Computed values

MoV3O8 (space group Cm), at 3 GPa; DFT-LDA; computed band gap 0.00 eV
GaInO₃ (space group I4/mcm, No. 140), external pressure of 9 GPa; HSE06@PBE; computed band gap 1.80 eV; vs measured: GaInO3 (β-Ga2O3 type, C2/m) at ambient pressure: band gap = 3.3 eV (approximate)
SnPtS2Se2, sheet, +1.6% biaxial strain in its plane; HSE06 hybrid DFT (remark: doubtful: the k-points may have missed a band edge, or a crossing of bands); computed band gap 1.65 eV
MoWSe₄ (space group P6̄m2, No. 187); HSE06@PBE; computed band gap 1.31 eV; vs measured: Mo0.5W0.5Se2 (monolayer, P63/mmc): optical gap = 1.63 eV (monolayer, 12 K, photoluminescence)
Cd₆S₂SeTe₃ (space group Cm, No. 8), +2% biaxial strain parallel to (001), zero out-of-plane strain; HSE06@PBE; computed band gap 1.28 eV
In2Ga2As3Sb (space group Pm); HSE06 hybrid DFT (remark: doubtful: the step to a band edge, which was taken from another method's bands, may not hold here); computed band gap 0.00 eV
Ti₃ZrO₈ (space group Cm, No. 8), +2.4% (100) biaxial strain; HSEsol; computed band gap 4.22 eV
SnC2O6 (space group C222); HSE06@PBE; computed band gap 4.27 eV